NiPtGeSi (space group P2<sub>1</sub>/m), (010) surface, 3.5-Å-thick slab by r2SCAN -> electronic DOS in a window of about ±0.2 eV centered on the Fermi energy 0.357 states/eV per atom
BaSi (space group Cmcm), (001) surface, 4.1-Å-thick slab by PBE -> electronic DOS in a window of about ±0.2 eV centered on the Fermi energy 1.132 states/eV per atom
MoReSe4 (space group Pmma), sheet, 2 layers by LDA -> electronic DOS in a window of about ±0.2 eV centered on the Fermi energy 0.409 states/eV per atom
CsCl-type HgLa, (110) surface, 13.8-Å-thick slab by LDA -> electronic DOS in a window of about ±0.2 eV centered on the Fermi energy 1.250 states/eV per atom
ZnSiCS (space group R3m), sheet, 3 layers by LDA -> electronic DOS in a window of about ±0.2 eV centered on the Fermi energy 0.232 states/eV per atom
1T-TiTe2 (space group P-3m1) by PBE+D2 -> electronic DOS in a window of about ±0.2 eV centered on the Fermi energy 0.465 states/eV per atom, mean Fermi speed 4.653 10⁵ m/s
Rh<sub>5</sub>Ir, (100) film, thickness ≈ 13 Å, indexed as {111} in the underlying cubic cell, Co substituted for the outermost Rh by LDA -> electronic DOS in a window of about ±0.2 eV centered on the Fermi energy 1.454 states/eV per atom, electron spin polarization in an energy window around E<sub>F</sub> -16.29 %, max. atomic spin moment m<sub>s</sub> 1.810 μB
TaGeC<sub>2</sub> (space group P6<sub>3</sub>mc), (10-10) surface, 5.6-Å-thick slab by PBE -> electronic DOS in a window of about ±0.2 eV centered on the Fermi energy 0.243 states/eV per atom
HfTaSe4 (space group P2/m), sheet, 2 layers by PBEsol (remark: doubtful: the k-mesh, or the interpolation on it, may be too coarse) -> electronic DOS in a window of about ±0.2 eV centered on the Fermi energy 0.391 states/eV per atom
Al<sub>6</sub>NbTi (space group C2/m), (010) surface, 9.6-Å-thick slab by PBE -> electronic DOS in a window of about ±0.2 eV centered on the Fermi energy 0.616 states/eV per atom
Co (space group Fm-3m) by WC -> electronic DOS in a window of about ±0.2 eV centered on the Fermi energy 1.192 states/eV per atom, mean Fermi speed 3.677 10⁵ m/s, electron spin polarization in an energy window around E<sub>F</sub> -73.31 %, max. atomic spin moment m<sub>s</sub> 1.681 μB [experiment: Co (cubic close-packed (fcc), nanocrystalline, Fm-3m): ordered moment 1.8 μB (film, 21.6 nm, for Co, 300 K, SQUID magnetometry)]
TaVC<sub>2</sub> (space group P4/mmm) by WC -> electronic DOS in a window of about ±0.2 eV centered on the Fermi energy 0.494 states/eV per atom, mean Fermi speed 5.274 10⁵ m/s
Fe<sub>2</sub>MoB<sub>4</sub> (space group Immm), (001) surface, 6.3-Å-thick slab by PBEsol -> electronic DOS in a window of about ±0.2 eV centered on the Fermi energy 0.576 states/eV per atom, electron spin polarization in an energy window around E<sub>F</sub> -26.53 %, max. atomic spin moment m<sub>s</sub> 1.566 μB
InGaNAs (space group P3m1) by PW91 -> electronic DOS in a window of about ±0.2 eV centered on the Fermi energy 0.346 states/eV per atom
CuAgCo<sub>2</sub> (space group Cm), (010) surface, 6.5-Å-thick slab by PBEsol -> electronic DOS in a window of about ±0.2 eV centered on the Fermi energy 1.019 states/eV per atom, electron spin polarization in an energy window around E<sub>F</sub> -69.78 %, max. atomic spin moment m<sub>s</sub> 1.831 μB
Ca2CuO2Cl2 (space group I4/mmm) by PBE -> electronic DOS in a window of about ±0.2 eV centered on the Fermi energy 0.127 states/eV per atom
ZrCo<sub>2</sub>Si<sub>2</sub> (space group I4/mmm), (100) surface, 3.7-Å-thick slab by PBEsol -> electronic DOS in a window of about ±0.2 eV centered on the Fermi energy 0.896 states/eV per atom
Co<sub>2</sub>Fe<sub>2</sub>Mn (space group C2/m) by PBE -> electronic DOS in a window of about ±0.2 eV centered on the Fermi energy 0.856 states/eV per atom, electron spin polarization in an energy window around E<sub>F</sub> 7.90 %, max. atomic spin moment m<sub>s</sub> 2.870 μB
Ni<sub>2</sub>CoSi<sub>6</sub> (space group Immm) by LDA -> electronic DOS in a window of about ±0.2 eV centered on the Fermi energy 0.165 states/eV per atom
C54 TiSi<sub>2</sub>, (001) surface, 12.8-Å-thick slab by PBE -> electronic DOS in a window of about ±0.2 eV centered on the Fermi energy 0.584 states/eV per atom
YB<sub>2</sub>C<sub>2</sub> (space group P4/mbm), (101) surface, 8.8-Å-thick slab by r2SCAN -> electronic DOS in a window of about ±0.2 eV centered on the Fermi energy 0.187 states/eV per atom
MoTiC<sub>2</sub> (space group R-3m), (11-20) surface, 6.1-Å-thick slab by WC -> electronic DOS in a window of about ±0.2 eV centered on the Fermi energy 0.523 states/eV per atom
CuCo (space group C2/m), (100) surface, 16.2-Å-thick slab by vdW-DF-cx -> electronic DOS in a window of about ±0.2 eV centered on the Fermi energy 0.961 states/eV per atom, electron spin polarization in an energy window around E<sub>F</sub> -62.61 %, max. atomic spin moment m<sub>s</sub> 1.612 μB
PdNiSi2 (space group P21/m), (010) surface, 10.2 Å film by LDA -> electronic DOS in a window of about ±0.2 eV centered on the Fermi energy 0.376 states/eV per atom
Si<sub>3</sub>CGe<sub>2</sub> (space group P3m1), (11-20) surface, 5.4-Å-thick slab by LDA -> electronic DOS in a window of about ±0.2 eV centered on the Fermi energy 0.406 states/eV per atom
WTa<sub>2</sub>Si<sub>6</sub> (space group C222), (001) surface, 13.0-Å-thick slab by PBE -> electronic DOS in a window of about ±0.2 eV centered on the Fermi energy 0.586 states/eV per atom
AlPdHf (space group F-43m), (110) surface, 4.3-Å-thick slab by PBEsol -> electronic DOS in a window of about ±0.2 eV centered on the Fermi energy 1.222 states/eV per atom
MnNbSi2 (space group P21) by PBEsol -> electronic DOS in a window of about ±0.2 eV centered on the Fermi energy 0.664 states/eV per atom, electron spin polarization in an energy window around E<sub>F</sub> 0.50 %, max. atomic spin moment m<sub>s</sub> 1.078 μB
AlB<sub>2</sub>, (11-20) film, around 8 angstroms thick, outermost aluminum swapped out for tungsten by SCAN -> electronic DOS in a window of about ±0.2 eV centered on the Fermi energy 0.227 states/eV per atom
Al<sub>3</sub>Ag (space group R-3m) by r2SCAN -> electronic DOS in a window of about ±0.2 eV centered on the Fermi energy 0.335 states/eV per atom
AuCu3-type YSn3 (space group Pm-3m), (111) surface, 8.1 Å film by r2SCAN -> electronic DOS in a window of about ±0.2 eV centered on the Fermi energy 0.425 states/eV per atom
rock-salt InAs by PBEsol+SOC -> electronic DOS in a window of about ±0.2 eV centered on the Fermi energy 0.555 states/eV per atom, mean Fermi speed 8.308 10⁵ m/s